Calculated properties

Task: estimate the rVV10 result for C₁₄H₁₂F₁₂I₂N₂ (P1̄, #2) (at 2 GPa).
Answer: volume 10.4 Å³/atom
In the lab, C14H12F12I2N2 (P-1) at ambient pressure shows a volume of 12.08 Å³/atom (90 K, diffraction).

Q: What does GAM give for In₂NaBr₃ (Immm, #71)?
A: The volume is 36.9 Å³/atom.

Task: estimate the MACE-MPA-0 (machine-learned potential) result for Hf₂Ge (I4/mcm, #140) (+1.5% uniaxial strain along [110]).
Answer: volume 19.5 Å³/atom

Q: What does rev-vdW-DF2 give for Ge₃S₄Te₂ (P3̄m1, #164)?
A: The volume is 22.2 Å³/atom.

Q: What does SevenNet-l3i5 (machine-learned potential) give for Cu₂Ag₂Ni₃ (I4mm, #107)?
A: The volume is 13.3 Å³/atom.

Q: What does LDA give for Co₂Ir (Fd3̄m, #227)?
A: The volume is 11.4 Å³/atom.

Q: What does MACE-MPA-0 (machine-learned potential) give for AlCo₂Ta₂As (Pmn2₁, #31)?
A: The volume is 15.7 Å³/atom.

Task: estimate the MACE-MPA-0 (machine-learned potential) result for Bi₂AlLa (P6/mmm, #191).
Answer: volume 30.7 Å³/atom

Task: estimate the HSE06 result for Pb₄GeSe₃Te₂ (R3̄m, #166).
Answer: volume 29.8 Å³/atom

Task: estimate the r²SCAN result for GaZnAgS₃ (Cm, #8) (+1% biaxial strain in the (001) plane).
Answer: volume 21.0 Å³/atom

Task: estimate the r2SCAN+D3(BJ) result for Zr₃HfSTe₇ (P3m1, #156) (+1.6% biaxial strain in the (0001) plane).
Answer: volume 30.5 Å³/atom

Q: What does PET-OMat-S (machine-learned potential) give for Ni₃PtBa₂ (R3̄m, #166)?
A: The volume is 19.4 Å³/atom.

Q: What does r²SCAN give for CdCrO₆I (P3̄1m, #162)?
A: The volume is 12.6 Å³/atom.

Q: What does LDA give for PdSe (Fm-3m)?
A: The volume is 17.2 Å³/atom.
When PdSe (P42/mbc) is measured, the volume is 19.50 Å³/atom (153 K, diffraction).

Task: estimate the PET-MAD-S 1.6 (machine-learned potential) result for PbCs₂F₂I₄ (I4/mmm, #139).
Answer: volume 40.6 Å³/atom

Task: estimate the PET-OMat-S (machine-learned potential) result for NiInCo₄ (P6̄m2, #187).
Answer: volume 12.8 Å³/atom